Formula & Space group & Case & Functional & Result & expt. \\
\hline
tetragonal AgMgO$_{2}$ & I4/mcm & - & r2SCAN & formation energy from the elements -1.42 eV atom⁻¹ & - \\
monoclinic TaN$_{2}$ & C2/m & - & r2SCAN & magnetic moment per atom 0.00 Bohr magnetons per atom & - \\
LaCrO4 & P6222, #180 & gap: HSE06, wavelength: 589, thickness: 500 & r²SCAN+U with independent particles and HSE06's gap & electronic contribution to the relative permittivity at the independent-particle level 3.71 & - \\
BeFe2Se4 & I-4 & - & r²SCAN+rVV10 & magnetic moment per atom 0.00 Bohr magnetons per atom & - \\
rhombohedral GePH$_{6}$Cl & R3m & - & r²SCAN+D4 & formation energy from the elements -0.14 eV atom⁻¹ & - \\
monoclinic Be$_{2}$Ti$_{5}$O$_{12}$ & P2/m & - & r²SCAN+U & lowest optical phonon frequency at Γ -102 1/cm; ω$_{max}$(Γ) without LO-TO splitting 901 1/cm & - \\
trigonal Mn$_{2}$TeO$_{6}$ & P$\bar{3}$1c & - & r2SCAN & mass density 5.55 g/cm³; energy relative to the most stable decomposition products 57 meV atom⁻¹; cohesive energy (E$_{coh}$) 4.51 eV atom⁻¹ & Mn2TeO6 (trirutile, P42/mnm): density 5.72 g/cm³ (powder, X-ray density) \\
cubic Ba$_{3}$Zr$_{2}$Os$_{2}$O$_{12}$ & Pn$\bar{3}$m & transition: Néel & r²SCAN fit to orders & Weiss temperature θ from a fit to spin-configuration energies -746 K & - \\
monoclinic Cs$_{2}$HgSnPo$_{4}$ & C2 & - & r²SCAN+rVV10 & magnetic moment per atom 0.00 Bohr magnetons per atom & - \\
xenotime YPO$_{4}$ & - & - & r2SCAN & atomic volume 12.0 A^3/atom & volume 11.90 Å³/atom (diffraction) \\
orthorhombic NbCuAl & Amm2 & - & r2SCAN & formation energy from the elements -0.33 eV atom⁻¹ & - \\
tetragonal Na$_{2}$CaAl$_{2}$Si$_{2}$B$_{12}$ & I4/mmm & spin-restricted & r2SCAN & formation energy from the elements -0.27 eV atom⁻¹ & - \\
tetragonal LuAgSb$_{2}$ & P4/nmm & - & r2SCAN & atomic volume 23.8 A^3/atom & - \\
TiIBr2 & Cmcm & double counting: following, kelvin: 600 & PBEsol+DMFT at 600 K & minimum of the magnetic-ion character at the VBM and at the CBM (DMFT, 0 if gapless or if the gap is set by a wide band) 88 % & - \\
triclinic N$_{2}$Se$_{2}$S$_{4}$O$_{4}$ & P1 & - & r²SCAN+D4 & mass density 2.87 g/cm³; energy relative to the most stable decomposition products 297 meV atom⁻¹ & - \\
monoclinic Cs$_{2}$PdIrO$_{4}$ & C2/m & - & r2SCAN & magnetic moment per atom 0.00 Bohr magnetons per atom & - \\
LiNbO2 & P63/mmc & - & HSE06 & calculated minimum direct band gap 2.41 eV & - \\
Sr3CdCl8 & R-3m & - & vdW-DF3-opt2 & formation energy from the elements -2.27 eV atom⁻¹ & - \\
hexagonal WCo$_{3}$B$_{2}$ & P6/mmm & - & r2SCAN & atomic volume 9.4 A^3/atom & - \\
orthorhombic TiVNi$_{2}$Si$_{2}$ & Pmn2$_{1}$ & - & r2SCAN & K$_{0}$ 188 GPa & - \\
CaSnN2 & Pna21, #33 & - & r2SCAN & magnetic moment per atom 0.00 Bohr magnetons per atom & - \\
monoclinic Cs$_{2}$KFe$_{3}$F$_{12}$ & C2/m & - & r2SCAN & formation energy from the elements -2.83 eV atom⁻¹ & - \\
monoclinic NaMo$_{3}$O$_{6}$ & P2$_{1}$/m & - & r²SCAN+rVV10 & formation energy from the elements -2.05 eV atom⁻¹ & - \\
cubic Rb$_{2}$PbCl$_{6}$ & Fm$\bar{3}$m & - & r²SCAN+rVV10 & mass density 3.77 g/cm³; energy relative to the most stable decomposition products -48 meV atom⁻¹; cohesive energy (E$_{coh}$) 3.04 eV atom⁻¹ & - \\